Formula & Symmetry & Case & Method & Remark & Result & experiment \\
\hline
ordered In$_{0.5}$Al$_{0.5}$P & No. 115 & +1.5% biaxial strain in the (100) plane & r2SCAN & - & lattice constant c 11.57 Å; density 3.602 g/cm³; mean distance to the nearest neighbour 2.458 Å; shortest distance from In to its first shell of neighbours 2.540 Å; longest distance from In to its first shell of neighbours 2.562 Å; strain normal to the (100) plane -0.916 % & - \\
wurtzite ZnTe & - & -1.2% biaxial strain in the (10-10) plane & r2SCAN & - & lattice constant c 7.015 Å; density 5.691 g/cm³; mean distance to the nearest neighbour 2.632 Å; shortest distance from Zn to its first shell of neighbours 2.632 Å; longest distance from Zn to its first shell of neighbours 2.643 Å; strain normal to the (10-10) plane 0.897 % & unstrained ZnTe (wurtzite, P63mc): a = 4.31, c = 7.09 Å (298 K); unstrained ZnTe (zincblende, F-43m): density = 5.7 g/cm³ \\
Y3Ru2Au & P4/mmm & +3% uniaxial strain along [100] & r2SCAN & - & lattice constant c 10.27 Å; density 8.817 g/cm³; mean distance to the nearest neighbour 2.967 Å; shortest distance from Y to its first shell of neighbours 2.926 Å; longest distance from Y to its first shell of neighbours 3.542 Å; mean transverse strain -0.952 % & - \\
wurtzite CdO & - & +2% uniaxial strain along [1-100] & r2SCAN & - & lattice constant c 5.552 Å; density 6.490 g/cm³; mean distance to the nearest neighbour 2.198 Å; shortest distance from Cd to its first shell of neighbours 2.198 Å; longest distance from Cd to its first shell of neighbours 2.241 Å; mean transverse strain -1.104 % & unstrained CdO (rock-salt, Fm-3m): density = 8.15 g/cm³ \\
BeSe & No. 129 & +0.5% uniaxial strain along [100] & HSE06+D3 & - & lattice constant c 5.741 Å; density 3.905 g/cm³; mean distance to the nearest neighbour 2.242 Å; shortest distance from Be to its first shell of neighbours 2.242 Å; longest distance from Be to its first shell of neighbours 2.247 Å; mean transverse strain -0.116 % & unstrained BeSe (sphalerite, F-43m): density = 4.315 g/cm³ \\
Hf$_{2}$S & No. 194 & +2.4% uniaxial strain along [11-20] & r2SCAN & - & lattice constant c 11.68 Å; density 11.00 g/cm³; mean distance to the nearest neighbour 2.621 Å; shortest distance from Hf to its first shell of neighbours 2.621 Å; longest distance from Hf to its first shell of neighbours 2.637 Å; mean transverse strain -0.663 % & unstrained Hf2S (P63/mmc): a = 3.377, c = 11.851 Å (powder, X-ray diffraction), density = 11 g/cm³ (x-ray) \\
CsPbInCl$_{6}$ & No. 149 & -0.8% uniaxial strain along [11-20] & HSE06 & doubtful: two programs disagree under PBEsol & lattice constant c 7.555 Å & - \\
ordered Cd$_{0.5}$Hg$_{0.5}$S & No. 122 & +1.5% biaxial strain in the (100) plane & HSE06 & - & lattice constant c 12.00 Å; density 6.040 g/cm³; mean distance to the nearest neighbour 2.560 Å; shortest distance from S to its first shell of neighbours 2.556 Å; longest distance from S to its first shell of neighbours 2.572 Å; strain normal to the (100) plane -2.198 % & - \\
IF & No. 63 & - & r²SCAN+D3(BJ) & - & lattice constant c 7.486 Å; mean distance to the nearest neighbour 2.154 Å; mean distance from F to its 2 nearest neighbours 2.154 Å & - \\
Mg$_{2}$CdO$_{3}$ & No. 164 & +0.8% biaxial strain in the (10-10) plane & r2SCAN & - & lattice constant c 7.773 Å; density 5.427 g/cm³; mean distance to the nearest neighbour 2.152 Å; shortest distance from Cd to its first shell of neighbours 2.336 Å; longest distance from Cd to its first shell of neighbours 2.345 Å; strain normal to the (10-10) plane -0.514 % & - \\
ordered YTe$_{0.5}$Se$_{0.5}$ & No. 160 & -1.5% uniaxial strain along [11-20] & r2SCAN & - & lattice constant c 21.92 Å; density 6.045 g/cm³; mean distance to the nearest neighbour 2.905 Å; shortest distance from Y to its first shell of neighbours 2.819 Å; longest distance from Y to its first shell of neighbours 3.149 Å; mean transverse strain 0.403 % & - \\
FeCu$_{2}$Ga$_{4}$ & No. 139 & -2% biaxial strain in the (100) plane & r2SCAN & - & lattice constant c 11.72 Å; density 8.126 g/cm³; mean distance to the nearest neighbour 2.416 Å; shortest distance from Ga to its first shell of neighbours 2.377 Å; longest distance from Ga to its first shell of neighbours 2.839 Å; strain normal to the (100) plane 1.359 % & - \\
YNi$_{2}$B$_{2}$C & No. 139 & -1.2% biaxial strain in the (100) plane & r2SCAN & - & lattice constant c 10.29 Å; density 6.259 g/cm³; mean distance to the nearest neighbour 1.843 Å; shortest distance from Y to its first shell of neighbours 2.488 Å; longest distance from Y to its first shell of neighbours 2.488 Å; strain normal to the (100) plane 1.195 % & unstrained YNi2B2C (body-centred tetragonal, I4/mmm): c = 10.53 Å (single crystal) \\
Al2Se5 & I4/m & -1% uniaxial strain along [100] & r2SCAN & - & lattice constant c 6.414 Å; density 4.262 g/cm³; mean distance to the nearest neighbour 2.452 Å; shortest distance from Se to its first shell of neighbours 2.415 Å; longest distance from Se to its first shell of neighbours 2.677 Å; mean transverse strain -0.007 % & - \\
BaNiF$_{6}$ & No. 166 & +2% uniaxial strain along [1-100] & r2SCAN & - & lattice constant c 6.948 Å; density 4.734 g/cm³; mean distance to the nearest neighbour 1.904 Å; shortest distance from F to its first shell of neighbours 1.777 Å; longest distance from F to its first shell of neighbours 1.778 Å; mean transverse strain -0.521 % & - \\
PtAu$_{4}$ & No. 87 & -1.5% biaxial strain in the (100) plane & r2SCAN & - & lattice constant c 4.044 Å; density 19.30 g/cm³; mean distance to the nearest neighbour 2.840 Å; shortest distance from Pt to its first shell of neighbours 2.845 Å; longest distance from Pt to its first shell of neighbours 2.914 Å; strain normal to the (100) plane 2.461 % & - \\
GeZr$_{2}$S$_{3}$Se$_{3}$ & No. 156 & -0.75% biaxial strain in the (10-10) plane & r²SCAN+rVV10 & - & lattice constant c 17.84 Å; density 4.747 g/cm³; mean distance to the nearest neighbour 2.562 Å; shortest distance from Se to its first shell of neighbours 2.561 Å; longest distance from Se to its first shell of neighbours 2.682 Å; strain normal to the (10-10) plane 0.269 % & - \\
Ag$_{2}$CdI$_{4}$ & No. 121 & -2.4% biaxial strain in the (100) plane & r2SCAN & - & lattice constant c 12.40 Å; density 5.230 g/cm³; mean distance to the nearest neighbour 2.822 Å; shortest distance from Ag to its first shell of neighbours 2.835 Å; longest distance from Ag to its first shell of neighbours 2.842 Å; strain normal to the (100) plane 3.245 % & - \\
berndtite (SnS$_{2}$) & No. 164 & -0.8% biaxial strain in the (10-10) plane & HSE06+D3 & - & lattice constant c 6.028 Å; density 4.394 g/cm³; mean distance to the nearest neighbour 2.550 Å; shortest distance from Sn to its first shell of neighbours 2.550 Å; longest distance from Sn to its first shell of neighbours 2.562 Å; strain normal to the (10-10) plane 0.247 % & unstrained SnS2 (CdI2 type, P-3m1): a = 3.646, c = 5.88 Å; unstrained SnS2 (berndtite, P-3m1): density = 4.5 g/cm³ (synthetic) \\
MgInAlSe$_{4}$ & No. 82 & +1.5% biaxial strain in the (110) plane & r2SCAN & - & lattice constant c 11.11 Å; density 4.082 g/cm³; mean distance to the nearest neighbour 2.458 Å; shortest distance from In to its first shell of neighbours 2.606 Å; longest distance from In to its first shell of neighbours 2.616 Å; strain normal to the (110) plane -1.059 % & - \\
SeOF2 & P21/m & - & r²SCAN+D3(BJ) & - & lattice constant c 4.529 Å; density 3.510 g/cm³; mean distance to the nearest neighbour 1.676 Å; β of the conventional cell 109.5 ° & - \\
LaPt$_{4}$Al$_{3}$ & No. 166 & +1.5% biaxial strain in the (11-20) plane & r2SCAN & - & lattice constant c 27.32 Å; density 11.53 g/cm³; mean distance to the nearest neighbour 2.622 Å; shortest distance from Al to its first shell of neighbours 2.527 Å; longest distance from Al to its first shell of neighbours 2.752 Å; strain normal to the (11-20) plane -1.265 % & - \\
SrPb3O4 & I4mm & - & r²SCAN+rVV10 & doubtful & lattice constant c 9.022 Å & - \\
scheelite HfGeO$_{4}$ & - & +1.2% uniaxial strain along [100] & r2SCAN & - & lattice constant c 10.49 Å; density 8.404 g/cm³; mean distance to the nearest neighbour 1.834 Å; shortest distance from Ge to its first shell of neighbours 1.772 Å; longest distance from Ge to its first shell of neighbours 1.776 Å; mean transverse strain -0.362 % & unstrained HfGeO4 (I41/a): a = 4.862, c = 10.497 Å \\